Ta3In5 (Im-3m); PET-OMAD-S (machine-learned potential); formation energy per atom 0.43 eV atom⁻¹
FeCo2Ni intermetallic (P4/mmm); GGA-PBEsol; formation energy per atom 0.03 eV atom⁻¹
Zr6CN5 (C2/m); PW91 (remark: doubtful: it includes the strain energy of another functional's geometry); formation energy per atom -1.85 eV atom⁻¹
ZrSnHf2Si4O16 (Immm); GGA-PBE; formation energy per atom -2.59 eV atom⁻¹
copper germanium selenide (Cc); GGA-PBEsol; formation energy per atom -0.23 eV atom⁻¹; vs experimental value: formation enthalpy = -173.9 kJ/mol, or -0.3004 eV/atom (powder, 298 K, EMF with a solid Cu+ electrolyte)
InGaSc2O6 (Cm); LDA (remark: doubtful: it includes the strain energy of another functional's geometry); formation energy per atom -2.84 eV atom⁻¹
Ge2SnN4 (Pm); PET-OMAD-S (machine-learned potential); formation energy per atom -0.02 eV atom⁻¹
TaNb (P21/m); GGA-PBEsol; formation energy per atom -0.01 eV atom⁻¹
ordered Ta0.25Nb0.75AsP (Cm); LDA (remark: doubtful: it includes the strain energy of another functional's geometry); formation energy per atom -0.67 eV atom⁻¹
cesium rubidium tin iodide CsRbSnI6 (F-43m); revTPSS; formation energy per atom -1.06 eV atom⁻¹
TiGeSi (F222); LDA (remark: doubtful: it includes the strain energy of another functional's geometry); formation energy per atom -0.53 eV atom⁻¹
HfZr2CN2 (Immm); SevenNet-l3i5 (machine-learned potential); formation energy per atom -1.51 eV atom⁻¹
ordered GaTe0.5Se0.5 (P3m1); PBE+D3(BJ); formation energy per atom -0.42 eV atom⁻¹
copper cadmium phosphide Cu3Cd3P4 (P-43m); GGA-PBEsol; formation energy per atom 0.12 eV atom⁻¹
CdMn3Te4 (P-3m1); r²SCAN (remark: not the ground state; doubtful: it includes the strain energy of another functional's geometry); formation energy per atom -0.42 eV atom⁻¹
Co2ZrSi2 (I4/mmm); PET-OMat-S (machine-learned potential); formation energy per atom -0.80 eV atom⁻¹
ZrSeTe (P3m1); vdW-DF-C09; formation energy per atom -1.17 eV atom⁻¹
GaAl5As5P (Pmm2); GGA-PBE; formation energy per atom -0.48 eV atom⁻¹
molybdenum germanide MoGe (P6/mmm); PET-MAD-S 1.6 (machine-learned potential); formation energy per atom -0.06 eV atom⁻¹
ordered Zr0.75Ti0.25Se2 (Pmm2), isolated sheet, layer number N = 1; r2SCAN+D3(BJ); formation energy per atom -1.30 eV atom⁻¹
Fe2PCl (P4mm); PET-OMat-S (machine-learned potential) (remark: doubtful: it includes the strain energy of another functional's geometry); formation energy per atom -0.17 eV atom⁻¹
MgCdZn2SeTe3 (Pm); r2SCAN+rVV10 (remark: doubtful: it includes the strain energy of another functional's geometry); formation energy per atom -0.69 eV atom⁻¹
Pt4S3Se3Te2 (Pm); r²SCAN (remark: doubtful: it includes the strain energy of another functional's geometry); formation energy per atom -0.40 eV atom⁻¹
β-gallium(II) sulfide (P63/mmc), isolated sheet, layer number N = 1; optB88-vdW (remark: doubtful: it includes the strain energy of another functional's geometry); formation energy per atom -0.73 eV atom⁻¹